Task: estimate the rVV10 result for a (110)-oriented surface of α-tin (4.7 Å thick hydrogen-passivated film).
Answer: E_vac − E_VBM 5.03 eV

Task: estimate the HSE06@PBE result for a N substitutional on O (site 3 of 3) in a sheet of SbAsO₄ (1 out of 16).
Answer: EA 4.79 eV

Q: What does optB88-vdW give for TiWAl₆ (#65)?
A: The DOS within ~0.4 eV of E_F is 0.265 states/eV per atom.

Task: estimate the DFT-PBE result for ordered Sc₀.₆Ga₀.₄N (#12).
Answer: E_form -1.10 eV atom⁻¹

Task: estimate the DFT-PBE result for a (100)-oriented surface of ordered RuGe₀.₅Si₀.₅ (#4) (9.6 Å thick film).
Answer: mean nearest-neighbor separation 2.450 angstrom, slab thickness d between the centres of the outermost atoms 8.158 angstrom and shortest interatomic distance 2.392 angstrom

Q: What does rSCAN give for a sheet of ZnSnBr6?
A: The EA is 5.00 eV.

Q: What does DFT-r2SCAN give for an Al substitutional on Co in CoNiTi₂O₆ (#146) (1 out of 4)?
A: The calculated HOMO-LUMO energy gap ΔE_HL is 0.000 eV.

Q: What does DFT (LDA) give for In₂Ga₂SSe₃ (#156) (remark: doubtful: it includes the strain energy of another functional's geometry)?
A: The E_form is -0.51 eV atom⁻¹.

Q: What does DFT-PBE give for a (110)-oriented surface of chalcopyrite copper gallium diselenide (#122) (4.0 Å thick film)?
A: The E_vac − E_VBM is 5.57 eV.

Q: What does DFT-PBEsol give for a (100)-oriented surface of MgTaNbO₆ (#113) (9.5 Å thick film)?
A: The E_vac − E_VBM is 7.99 eV.

Q: What does DFT-PBE give for CdZn₂S₂Se (#44)?
A: The volume per atom is 23.0 Å^3/atom.

Q: What does DFT (LDA) give for Ba2CaWO6 (I4/m)?
A: The length of lattice vector a is 5.830 angstrom and the c is 8.359 angstrom.
When it is measured, a = 5.936, c = 8.393 Å (powder X-ray diffraction).

Task: estimate the rev-vdW-DF2 result for SrCaBr3Cl (R3m).
Answer: volume per atom 30.8 Å^3/atom

Task: estimate the DFT-PBE result for Ba substituting for La in LaPd2Ge2 (I4/mmm) (1 in 5).
Answer: substitution energy 1.21 eV

Task: estimate the DFT-PBE result for a (101̄1)-oriented surface of C (carbon) (#148) (13.4 Å thick hydrogen-passivated film) (remark: doubtful: it includes the strain energy of another functional's geometry).
Answer: surface energy referenced to the bulk and molecular H₂ -1.609 J m⁻²

Task: estimate the DFT-PBEsol result for the (110) surface of zircon-type ScPO4 (I41/amd) (9.3 Å film).
Answer: EA 3.58 eV

Task: estimate the PET-OMat-S (machine-learned potential) result for rock-salt aluminum arsenide (#225).
Answer: Hill shear modulus 39.17 GPa, Hill-averaged Young's modulus 99.81 GPa, elastic tensor component C11 149.0 GPa, elastic tensor component C12 35.99 GPa, elastic tensor component C44 30.54 GPa and Voigt-Reuss-Hill Poisson ratio ν_VRH 0.274
Measurements on AlAs (F-43m) find a shear modulus of 44 GPa and a Young's modulus of 116 GPa. Measurements on AlAs (zincblende, F-43m) find a Poisson's ratio of 0.3.

Q: What does DFT-PBEsol give for an Al substitutional on Sc (site 1 of 3) in YSc₅N₆ (#10) (1 out of 10)?
A: The length of lattice vector a is 5.534 angstrom, the lattice parameter b is 3.191 angstrom, the c is 7.809 angstrom, the doped-site bond distance d_avg, averaged over the 6 nearest neighbours is 2.174 angstrom and the volume change per atom is -1.856 %.

Task: estimate the WC result for Sr (Im-3m).
Answer: DOS within ~0.4 eV of E_F 1.339 states/eV per atom

Task: estimate the DFT-PBE result for a neutral vacancy on the Ni sublattice in CoNiSi₄ (#166) (24-atom host supercell, chemical potentials taken from the elemental phases) (remark: doubtful: it includes the strain energy of another functional's geometry).
Answer: formation energy E_f 2.50 eV

Task: estimate the DFT-PBE result for ordered NiGe₀.₅Si₀.₅ (#31).
Answer: E_form -0.40 eV atom⁻¹

Task: estimate the DFT-PBE result for Ga₃Al₂P₄As (#8) (remark: doubtful: it includes the strain energy of another functional's geometry).
Answer: E_form -0.47 eV atom⁻¹

Task: estimate the DFT-PBE result for a (010)-oriented surface of ordered NbAs₀.₅P₀.₅ (#44) (5.1 Å thick film).
Answer: DOS within ~0.2 eV of E_F 0.886 states/eV per atom

Task: estimate the DFT-PBEsol result for Ag substituting for Na in NaI (Fm-3m) (1 in 16).
Answer: calculated largest spacing between adjacent energy levels near the Fermi level 2.836 eV and calculated HOMO-LUMO energy gap ΔE_HL 2.836 eV
Measurements on undoped NaI (Fm-3m) find a band gap of 5.9 eV.